Simulation summary

| Crystal | Symmetry | Case | Method | Remark | Result | measured |
|---|---|---|---|---|---|---|
| Co2Rh3Mo | P-6m2 | - | GGA-PBEsol | - | ΔH_f 0.0 eV/atom | - |
| hexagonal diamond (C) | - | - | GGA-PBEsol | - | mean atomic volume 6 Å3/atom | volume = 5.66 Å³/atom (diffraction) |
| Ta2ZrC3 | I4/mmm | -2.4% uniaxial strain parallel to [100] | r²SCAN | - | cell length c 13.64 Å; ρ_calc 11.72 g/cc; nearest-neighbor distance averaged over all atoms 2.236 Å; shortest Ta–X distance (X in the first shell) 2.226 Å; longest Ta bond length in the first coordination shell 2.272 Å; avg. transverse strain ε_T 0.561 % | - |
| C2H12Ga2N2 | P21/c | at 2 GPa | HSE06+D3 | - | theoretical smallest direct gap 5.965 eV | - |
| Nb2Cs3S11 | C2/c | - | PET-OMAD-S (machine-learned potential) | - | mean atomic volume 30 Å3/atom | Nb2Cs3S11 (P21/c): volume = 29.50 Å³/atom (diffraction) |
| Cu4AgCo3 | Cm | - | SevenNet-0 (machine-learned potential) | - | ΔH_f 0.2 eV/atom | - |
| C3H12TlN | R3m | at 3 GPa | evGW@r2SCAN | - | theoretical E_gap 7.1 eV | - |
| CrGa2TeO8 | Cmmm | - | SevenNet-0 (machine-learned potential) | - | mean atomic volume 11 Å3/atom | - |
| SnSi6CGe6 | Cm | - | r²SCAN | - | electronic DOS in a window of about ±0.4 eV centered on the Fermi energy 0.066 states/eV per atom | - |
| C13H10N4O5 | C2 | - | HISS | doubtful: the k-points may have missed a band edge, or a crossing of bands | conduction-band effective mass 3.45 m0 | - |
| Sr5BaO6 | C2/m | - | MACE-MPA-0 (machine-learned potential) | - | Hill shear modulus 51.83 GPa; VRH-averaged elastic modulus E 128.5 GPa; ν (Hill average) 0.239; polycrystalline longitudinal sound velocity 5.450 km/s; transverse acoustic velocity v_T in polycrystalline form 3.191 km/s; θ_D from elastic constants 400.1 K | - |
| ordered In0.625Ga0.375As0.625Sb0.375 | R3m | - | rMS-RPBEl | doubtful: it includes the strain energy of another functional's geometry | ΔH_f -0.1 eV/atom | - |
| ordered Sc0.5Ga2.5BN4 | P3m1 | fixed ScAl5B2N8 cell | r²SCAN | - | theoretical smallest direct gap 2.873 eV | - |
| VZr5C6 | C2/m | - | GGA-PBEsol | - | mean atomic volume 12 Å3/atom | - |
| Na2O | P63mc | - | HSE | - | theoretical E_gap 3.1 eV | - |
| Pt9FeV2 | P4/mmm | - | GGA-PBEsol | - | C13 210.2 GPa; C33 378.8 GPa; C44 139.9 GPa; largest on-site spin moment 3.325 Bohr magnetons; ν (Hill average) 0.312; polycrystalline longitudinal sound velocity 4.798 km/s | - |
| CuAgSe2 | P21/c | - | TASK | - | reflectance at 589 nm 50.38 %; RI at 589 nm 1.674; 589 nm extinction coefficient 2.519; RI at 193 nm 2.144; 193 nm extinction coefficient 1.701 | - |
| Sn2CoFeLa6 | I4mm | -1% uniaxial strain parallel to [100] | optB88-vdW | - | electronic DOS in a window of about ±0.2 eV centered on the Fermi energy 0.678 states/eV per atom | - |
| YSc2Se | R3m | - | PET-MAD-S 1.6 (machine-learned potential) | without LO-TO splitting | highest optical phonon frequency at Γ 234 1/cm | - |
| CrAl4 | I4/m | spins alternating (110) planes | RPA@PBEsol | doubtful: it includes the strain energy of another functional's geometry | total energy with respect to the ferromagnetically initialized calculation 6.33 meV per Cr atom | - |
| LiB | P63/mmc | - | DFT-LDA | - | electronic DOS in a window of about ±0.2 eV centered on the Fermi energy 0.158 states/eV per atom | - |
| PbZr2La | Cmcm | - | GGA-PBEsol | - | electronic DOS in a window of about ±0.2 eV centered on the Fermi energy 1.143 states/eV per atom; Hill shear modulus 23.41 GPa; VRH-averaged elastic modulus E 62.58 GPa; ν (Hill average) 0.337; polycrystalline longitudinal sound velocity 3.441 km/s; transverse acoustic velocity v_T in polycrystalline form 1.707 km/s | - |
| La2Ru2CPb2 | C2/m | at 1 GPa | TASK | - | electronic DOS in a window of about ±0.2 eV centered on the Fermi energy 0.436 states/eV per atom | - |
| Cd3HgZn4Te8 | R3m | - | GGA-PBEsol | - | conduction-band effective mass 0.05 m0 | - |
| NiCoMn5 | R3m | +2% biaxial strain parallel to (0001) | r²SCAN | - | electronic DOS in a window of about ±0.2 eV centered on the Fermi energy 1.386 states/eV per atom; strain-induced change in total energy 15.29 meV per atom; mean in-plane stress (negative in compression) 11.27 GPa | - |
| BaSr2RuSb2O6 | P3m1 | +3% biaxial strain in the (0001) plane | DFT-LDA | - | electronic DOS in a window of about ±0.4 eV centered on the Fermi energy 0.395 states/eV per atom | - |
| Cd2MgCaBa2P2As2 | Cm | - | PET-MAD-S 1.6 (machine-learned potential) | - | mean atomic volume 26 Å3/atom | - |
| IrCo3Rh8Mo4 | Cm | - | vdW-DF-cx | - | electronic DOS in a window of about ±0.4 eV centered on the Fermi energy 0.871 states/eV per atom; spin polarization near E_F 0.10 %; largest on-site spin moment 0.723 Bohr magnetons | - |
| SnAgSb | P3m1 | -0.5% biaxial strain parallel to (0001) | vdW-DF2 | - | mean atomic volume 30 Å3/atom | - |
| C7H3F2P | P21/m | - | HSE06+D3(BJ) | doubtful: the cell isn't fully relaxed | theoretical E_gap 3.4 eV | - |
| Co2VW2Si4 | P3m1 | - | PET-OMat-S (machine-learned potential) | without LO-TO splitting | highest optical phonon frequency at Γ 403 1/cm | - |
| HgLiFrS2 | I-4m2 | fixed FrLiHgSe2 cell | r2SCAN0 | - | theoretical smallest direct gap 2.681 eV; median ħω of optical transitions 7.437 eV | - |